Simulation summary

Within DFT-PBEsol, Mn6FeInO2 (manganese iron indium oxide) (Fm-3m) (biaxially strained by -3.6% in the (001) plane) is found to have an atomic volume of 11.5 A^3/atom. Within rev-vdW-DF2, VS2 (vanadium sulfide) (R3m) is found to have an atomic volume of 16.5 A^3/atom. C10H6Tl2F4N4 (C2/m) (under 4 GPa) was studied in PET-OMat-S+D3(BJ) (machine-learned potential), where its atomic volume equals 10.4 A^3/atom. ZnSiSe (P3m1) was studied in OFR2, where its atomic volume equals 18.0 A^3/atom. the Y-Zn-Ga compound Y3Zn2Ga (P-3m1) (biaxially strained by +2.4% in the (0001) plane) was studied in SevenNet-0 (machine-learned potential), where its atomic volume equals 23.5 A^3/atom. Within r2SCAN+D3(BJ), ZrSi3S8 (P2/m) is found to have an atomic volume of 19.3 A^3/atom. In experiments on SnSe2 (P-3m1), the volume is 25.64 Å³/atom (diffraction). SnSe2 (tin selenide) (R-3m) was studied in vdW-DF-cx, where its atomic volume equals 27.4 A^3/atom. Within AM05, the Lu-Ni-In compound LuNiIn2 (Cmcm) is found to have an atomic volume of 19.4 A^3/atom. Within DFT-HSE06, V4TiC5 (vanadium titanium carbide) (R-3m) is found to have an atomic volume of 8.9 A^3/atom. Within OFR2, Y2InGa2N5 (yttrium indium gallium nitride) (I4mm) is found to have an atomic volume of 12.4 A^3/atom. Hf5ZrO3 (hafnium zirconium oxide) (R3) was studied in DFT (LDA), where its atomic volume equals 14.7 A^3/atom. Within DFT-PBEsol, Hf4Ag3AuCu16 (P-43m) is found to have an atomic volume of 13.5 A^3/atom. Within vdW-DF-cx, RhPt3 (Pm-3m) (+2.4% biaxial strain in the (001) plane) is found to have an atomic volume of 15.0 A^3/atom. Within DFT-PBEsol, Ba2SrUO6 (barium strontium uranium oxide) (R-3) is found to have an atomic volume of 17.0 A^3/atom. Within DFT-HSE06, Zn2Pb3SnS6 (zinc lead tin sulfide) (P3m1) (remark: doubtful: it relaxed to a cell whose proportions differ from the given one's by over 8%) is found to have an atomic volume of 25.3 A^3/atom. Within vdW-DF3-opt2, BaN6 (barium nitride) (P21/m) is found to have an atomic volume of 16.0 A^3/atom. As measured, BaCu2O2 (I41/amd) has a volume of 16.48 Å³/atom (diffraction). Within SevenNet-l3i5 (machine-learned potential), BaCu2O2 (barium copper oxide) (I41/amd) is found to have an atomic volume of 17.0 A^3/atom. Within DFT-r2SCAN, Al5NP2As2 (R3m) is found to have an atomic volume of 19.2 A^3/atom. CuGa4MnSe8 (copper gallium manganese selenide) (R3m) was studied in DFT-PBEsol, where its atomic volume equals 21.0 A^3/atom. Within DFT-PBEsol, WMoO6 (P3m1) is found to have an atomic volume of 14.0 A^3/atom. Within DFT-HSE06, Cd4SSe2Te (R3m) is found to have an atomic volume of 23.5 A^3/atom. Within DFT-HSE06, FeRh2Al3 (P4/mmm) is found to have an atomic volume of 12.5 A^3/atom. Au4Sn2BiSb (gold tin bismuth antimonide) (I-4m2) was studied in DFT-r2SCAN, where its atomic volume equals 23.7 A^3/atom. Cd2ZnSSe2 (Cmc21) was studied in PET-OMat-S (machine-learned potential), where its atomic volume equals 26.3 A^3/atom.